crystal, symmetry, system, observed, method, remark, result
corundum-type Mg4Ta2O9, "P-3c1, no. 165", -, "a = 5.161, c = 14.043 Å", GGA-PBE, -, lattice constant a 5.207 Å; lattice constant c 14.174 Å
zircon (ZrSiO4), -, -, "C33 = 490 GPa (zircon), C44 = 113.3 GPa (zircon), C66 = 48.92 GPa (zircon, 293 K, resonant ultrasound spectroscopy)", PBE+D3, -, elastic constant C33 449 GPa; elastic constant C44 103 GPa; elastic constant C66 46.2 GPa
monoclinic GeP, C2/m, on the r2SCAN+rVV10 structure, band gap = 0.9 eV, HISS, -, calculated least direct gap 1.62 eV
iron(II) aluminate, "Fd-3m, no. 227", -, -, PBE+D3, D3 may have made this false; in its own antiferromagnetic order, net magnetic moment 0.0 μB/atom
barium chromate(V), "R-3m, no. 166", -, "a = 5.745, c = 21.388 Å (296 K, diffraction)", HSEsol, -, lattice constant a 5.680 Å; lattice constant c 21.100 Å
ZnCo2O4, Fd-3m, -, -, r2SCAN0, the highest polar mode's, TO phonon at Γ 712 cm⁻¹
diamond (carbon), -, -, "band gap = 5.48 eV (diamond, 298 K)", r2SCAN0, -, calculated band gap 6.2 eV
europium manganite, "Pnma, no. 62", -, "a = 5.866, b = 7.448, c = 5.34 Å (diffraction, on the paper's own axes)", B3LYP, -, lattice constant a 6.006 Å; lattice constant b 7.434 Å; lattice constant c 5.428 Å